Calculated properties

ThCr2Ge2 (I4/mmm), at 5 GPa
functional: GGA-PBEsol
unit cell dimension a: 4.038 Å
c-axis length: 10.49 Å
crystallographic density Dx: 9.340 g/cm3
⟨dNN⟩: 2.576 Å
minimum first-shell coordination distance d_min of Cr: 2.440 Å
maximum first-shell bond length around chromium: 2.440 Å
measured: ThCr2Ge2 (I4/mmm) at ambient pressure: a = 4.11, c = 10.83 Å (powder X-ray diffraction)

CrN3Ti2 (No. 139), -2.25% equibiaxial strain in (001)
functional: LDA
magnetic moment per atom: 0.3 μB/atom

NbReS8Zr2 (No. 44), uniaxial [001] strain of -1.5%
functional: r²SCAN+D3(BJ)
V/N: 20 Å³ per atom

Ga3IrTi2 (No. 166)
functional: r²SCAN
enthalpy of formation: -0.5 eV per atom

BaCs2F2SrTe2 (No. 99)
functional: evGW0@PBEsol
calculated smallest valence-to-conduction band gap at the same k-point: 2.631 eV

CdO4Zn3 (No. 166), +2% biaxial strain in (0001), no Poisson relaxation
functional: LDA (VWN)
calculated smallest valence-to-conduction band gap at the same k-point: 0.224 eV
measured: CdO4Zn3 (alloy, P63mc): band gap 2.46 eV (film, near-band-edge luminescence)

Mg2ZnAs2 (Ibam), +3% uniaxial strain along [001]
functional: TM
E(ε) − E(0): 2.880 meV/atom
uniaxial stress (tension positive): 1.642 GPa

corundum-type Mg4O9Ta2, P-3c1 chemical order, 67% hetero-pairs
functional: GGA-PBEsol
energy measured from that of the P-3c1 ordering with an unlike-pair fraction of 50%: 57.81 meV/atom

Ag2GaIn2Sn3 (No. 21), +2% biaxial strain in (100), no Poisson relaxation
functional: PBEsol+D3(BJ)
remark: doubtful
near-Fermi-level density of states (DOS, window half-width ≈ 0.2 eV): 0.353 states/eV per atom

Al4As3Ga2N3 (No. 156), uniaxial [1-100] strain of -1.6%
functional: PET-OMAD-S (machine-learned potential)
E(ε) − E(0): 0.811 meV/atom
uniaxial stress (tension positive): -1.214 GPa

C3HfNbW (No. 156)
functional: RPA@r²SCAN
enthalpy of formation: -0.5 eV per atom

Pt7Ni (Fm-3m), -3% uniaxial strain along [111]
functional: r²SCAN
magnetic moment per atom: 0.4 μB/atom

AlCoCu (No. 216)
functional: SOGGA
enthalpy of formation: 0.3 eV per atom

Ga2Ti5Zn (No. 139)
functional: r²SCAN
near-Fermi-level density of states (DOS, window half-width ≈ 0.2 eV): 0.880 states/eV per atom

Co2FeNi (No. 119), -1.6% equibiaxial strain in (001)
functional: r²SCAN
magnetic moment per atom: 1.8 μB/atom

BiMn2Na3O6 (No. 5)
functional: r²SCAN
V/N: 12 Å³ per atom

SeTe2Ti3 (No. 155), same cell size and shape as Zr3Te2Se
functional: GGA-PBEsol
Hill-averaged shear modulus GH: 46.75 GPa
E_VRH: 108.0 GPa
C11: 97.48 GPa
C12: 19.39 GPa
C13: 27.52 GPa
C33: 132.1 GPa

AuBa2Bi3Pd4 (No. 115)
functional: HSE06
calculated VBM–CBM gap: 0.0 eV

Co3Fe2Ga (No. 164)
functional: GGA-PBEsol
V/N: 11 Å³ per atom

AsGa2In2N3 (No. 156), uniaxial [0001] strain of +0.8%
functional: GGA-PBEsol
near-Fermi-level density of states (DOS, window half-width ≈ 0.2 eV): 0.098 states/eV per atom
E(ε) − E(0): 0.494 meV/atom
uniaxial stress (tension positive): 1.317 GPa

CrCoPt6 (P4mm)
functional: PBEsol+DMFT
largest screened d-shell local moment in the paramagnetic phase: 3.029 μB
largest equal-time local magnetic moment of any d shell: 3.408 μB

CoHf2Zr (No. 36)
functional: HSE06
near-Fermi-level density of states (DOS, window half-width ≈ 0.2 eV): 0.798 states/eV per atom

AlCoPt3Ti3 (No. 21)
functional: MACE-MPA-0 (machine-learned potential)
enthalpy of formation: -0.8 eV per atom

famatinite Cu3SbS4 (I-42m), +1% uniaxial strain along [001]
functional: mBEEF
near-Fermi-level density of states (DOS, window half-width ≈ 0.2 eV): 0.155 states/eV per atom